Calculated properties

orthorhombic gallium(III) selenide
functional: r2SCAN+rVV10
mean atomic volume: 24.8 Å3/atom
lab value: Ga2Se3 (Cc): volume = 24.56 Å³/atom (diffraction)